{"formula": "rhombohedral Rb4Bi3SbSe8", "sg": "R-3m, rhombohedral", "xc": "r²SCAN+rVV10", "VBM-referenced center of mass of the occupied Sb 5s partial DOS [eV]": -7.76, "Sb 5p electron count per atom (filled states)": 2.3, "Se 4p electron count per atom (filled states)": 4.8, "VBM-referenced center of mass of the occupied Se 4p partial DOS [eV]": -1.83}
{"formula": "monoclinic Pd3Au2Al4", "sg": "C2/m, monoclinic", "xc": "r²SCAN", "mean Bader effective charge QB of Pd [e]": -1.25, "mean Bader effective charge QB of Au [e]": -1.77, "mean Bader effective charge QB of Al [e]": 1.82}
{"formula": "monoclinic BeP2", "sg": "C2/c, monoclinic", "xc": "r²SCAN", "hole mass along the b-axis [m0]": 0.35, "effective mass of holes at 3° to the a-axis [m0]": 0.35, "mh* (3° from c*) [m0]": 0.43}
{"formula": "monoclinic Ba2Se3", "sg": "C2/m, monoclinic", "xc": "r²SCAN+rVV10", "bulk/shear modulus ratio": 3.90, "vl [km/s]": 3.19, "transverse acoustic velocity [km/s]": 1.39, "mean sound velocity vm [km/s]": 1.58, "Debye temperature [K]": 145, "minimum phonon thermal conductivity [W/m·K]": 0.32}
{"formula": "orthorhombic YMgFe", "sg": "Cmcm, orthorhombic", "xc": "r²SCAN", "plasma energy ħω_p [eV]": 3.04, "vF,rms [×10⁵ m/s]": 3.59, "ρ0 × λ [×10⁻¹⁶ Ω m²]": 22.4, "smallest principal plasma frequency [eV]": 1.46, "largest principal plasma frequency [eV]": 3.93, "resistivity scaling figure of merit ρλ for the best axis [×10⁻¹⁶ Ω m²]": 14.2}
{"formula": "monoclinic Mo2Ni3Ir4", "sg": "C2/m, monoclinic", "xc": "r²SCAN", "volume magnetization μ0M [T]": 0.046, "spin polarization at the Fermi level [%]": -8}
{"formula": "MgPd2Zn3", "sg": "C2/m", "xc": "r²SCAN", "DOS at the Fermi level [per eV per atom]": 0.28}
{"formula": "tetragonal Sc4Sb2O", "sg": "I4/mmm, tetragonal", "xc": "r²SCAN", "remark": "metallic, and in good metals electrons carry most of the heat", "bulk/shear modulus ratio": 2.10, "vl [km/s]": 5.33, "transverse acoustic velocity [km/s]": 2.87, "mean sound velocity vm [km/s]": 3.21, "Debye temperature [K]": 352, "minimum phonon thermal conductivity [W/m·K]": 0.84}
{"formula": "orthorhombic Zr4BBr6", "sg": "Pbam, orthorhombic", "xc": "r²SCAN+rVV10", "B-site Vzz [×10²¹ V/m²]": -0.25, "quadrupole asymmetry parameter for boron": 0.96, "B NQCC (absolute value) [MHz]": 0.241, "highest B NQR frequency [MHz]": 0.138}
{"formula": "monoclinic Rh3Bi2Te2", "sg": "P21/c, monoclinic", "xc": "r²SCAN", "worst-axis ρ0λ [×10⁻¹⁶ Ω m²]": 28.9}
{"formula": "monoclinic Mn3O4", "sg": "C2/m, monoclinic", "xc": "r²SCAN+U", "E_hull [meV atom⁻¹]": 27, "mass density [g cm⁻³]": 4.86, "measured": "Mn3O4 (I41/amd): density 4.86 g/cm³ (given as specific gravity)"}
{"formula": "Nb6Mo5Zn", "sg": "Immm", "xc": "r²SCAN", "reflectivity at 450 nm [%]": 57, "reflectivity at 550 nm [%]": 62, "reflectivity at 633 nm [%]": 64, "reflectivity at 650 nm [%]": 64}
{"formula": "triclinic C13H11NS2", "sg": "P-1, triclinic", "xc": "r²SCAN+rVV10", "E(VB) − E(VB−1) [eV]": 0.12}
{"formula": "hexagonal NbPtGe", "sg": "P-62m, hexagonal", "xc": "r²SCAN", "worst-axis ρ0λ [×10⁻¹⁶ Ω m²]": 80.0}
{"formula": "monoclinic Na2ThUN4", "sg": "P2/m, monoclinic", "xc": "r²SCAN shifted to the HSE06 gap with spin–orbit coupling", "long-wavelength refractive index": 2.50, "electronic contribution to the dielectric constant": 6.27, "refractive index at 589 nm": 2.74, "Δn(λ → ∞)": 0.506, "Δn at 589 nm": 0.640, "E_onset (direct absorption, α = 1/μm) [eV]": 2.31}
{"formula": "tetragonal Pd3Ag", "sg": "I4/mmm, tetragonal", "xc": "r²SCAN", "volume magnetization μ0M [T]": 0.12, "spin polarization at the Fermi level [%]": -57}
{"formula": "Ba3MgTc2O9", "sg": "P-3m1", "xc": "r²SCAN", "Mg-site Vzz [×10²¹ V/m²]": -0.17, "quadrupole asymmetry parameter for magnesium": 0.38, "Mg NQCC (absolute value) [MHz]": 0.819, "highest Mg NQR frequency [MHz]": 0.239, "Tc-site Vzz [×10²¹ V/m²]": 4.63, "quadrupole asymmetry parameter for technetium": 0.12}
{"formula": "rhombohedral BaPtCuAl", "sg": "R3m, rhombohedral", "xc": "r²SCAN", "unscreened Drude plasma frequency ħω_p [eV]": 4.93, "minimum unscreened plasma energy over polarizations [eV]": 2.54, "lowest-energy plasmon [eV]": 9.80, "−ε′/ε″ (633 nm)": 0.73, "percentage of solar radiation absorbed by an opaque slab [%]": 40, "luminous transmittance of a 10 nm thick film [%]": 48}
{"formula": "orthorhombic RbCoPaS3", "sg": "Cmcm, orthorhombic", "xc": "r²SCAN", "occupied Pa 5f band center relative to the Fermi level [eV]": -1.89, "S 3p electron count per atom (filled states)": 4.6, "occupied S 3p band center relative to the Fermi level [eV]": -4.12}
{"formula": "EuPd2", "sg": "Fd-3m", "xc": "r²SCAN", "average QTAIM atomic volume of Eu [Å^3]": 18.8, "average QTAIM atomic volume of Pd [Å^3]": 19.8}
{"formula": "tetragonal TiPdPtCu", "sg": "I-4m2, tetragonal", "xc": "r²SCAN", "plasma energy ħω_p [eV]": 4.36, "vF,rms [×10⁵ m/s]": 4.87, "ρ0 × λ [×10⁻¹⁶ Ω m²]": 13.3, "smallest principal plasma frequency [eV]": 3.52, "largest principal plasma frequency [eV]": 5.68, "resistivity scaling figure of merit ρλ for the best axis [×10⁻¹⁶ Ω m²]": 7.85}
{"formula": "Ba3Cu2Au4", "sg": "C2/m", "xc": "r²SCAN", "L* (CIELAB colour)": 73, "CIELAB a*": 4, "CIE b*": 5, "C* value in CIELAB color space": 7}
{"formula": "rhombohedral SrPd4Cu2Ga", "sg": "R-3m, rhombohedral", "xc": "r²SCAN", "DOS at the Fermi level [per eV per atom]": 0.26}
{"formula": "orthorhombic SrTb2S4", "sg": "Pnma, orthorhombic", "xc": "r²SCAN shifted to the HSE06 gap", "remark": "4f levels left out", "calculated onset energy in excess of the band gap Eg [eV]": 0.72, "E_onset (direct absorption, α = 10/μm) [eV]": 3.98, "direct absorption coefficient at 589 nm [per μm]": 0.00, "ideal solar conversion efficiency of a 0.5 micron thick PV cell without phonon-assisted absorption [%]": 2.2}
{"formula": "rhombohedral AlMo4S8", "sg": "R3m, rhombohedral", "xc": "r²SCAN shifted to the HSE06 gap", "refractive index at 589 nm (E ⊥ c)": 3.57, "RI at 589 nm (along c)": 3.51}
{"formula": "Nb3C2", "sg": "P-3m1", "xc": "r²SCAN", "unscreened Drude plasma frequency ħω_p [eV]": 2.61, "minimum unscreened plasma energy over polarizations [eV]": 1.30, "lowest-energy plasmon [eV]": 22.42, "percentage of solar radiation absorbed by an opaque slab [%]": 42, "luminous transmittance of a 10 nm thick film [%]": 18, "hyperbolic bandwidth [eV]": 0.00}
{"formula": "NaB(OH)4", "sg": "P212121", "xc": "r²SCAN", "average volume per atom [Å^3/atom]": 8.2, "measured": "NaB(OH)4 (P21/c): volume 8.88 Å³/atom (diffraction)"}
{"formula": "rhombohedral InNbF6", "sg": "R-3m, rhombohedral", "xc": "r²SCAN", "effective mass of holes in the a–b plane [m0]": 1.4, "m*h,∥c [m0]": 1.5}
{"formula": "Tb7MnBr12", "sg": "R-3", "xc": "HSE06", "remark": "4f levels left out", "calculated min. direct gap [eV]": 0.79}
{"formula": "Fe4CoPt3", "sg": "I4/mmm", "xc": "r²SCAN", "Fe 3d electron count per atom (filled states)": 6.5, "occupied Fe 3d band center relative to the Fermi level [eV]": -3.39, "Co 3d electron count per atom (filled states)": 7.8, "occupied Co 3d band center relative to the Fermi level [eV]": -2.37, "Pt 5d electron count per atom (filled states)": 9.0, "occupied Pt 5d band center relative to the Fermi level [eV]": -3.95}
{"formula": "triclinic C4H7K3O12P2", "sg": "P-1, triclinic", "xc": "r²SCAN+rVV10", "[011] hole mass [m0]": 4.9, "m* of holes at 18° from the normal to (100) [m0]": 44}
{"formula": "cubic Bi13O20", "sg": "I23, cubic", "xc": "r²SCAN", "n-type DOS effective mass [m0]": 3.2, "300 K effective density of conduction-band states NC [cm^-3]": 1.4e+20, "CB1–CB2 separation within the CBM spin channel [eV]": 1.41, "absolute energy difference between the majority- and minority-spin conduction band edges [eV]": 1.33, "hole eff. mass [m0]": 15, "hole DOS effective mass [m0]": 6.8}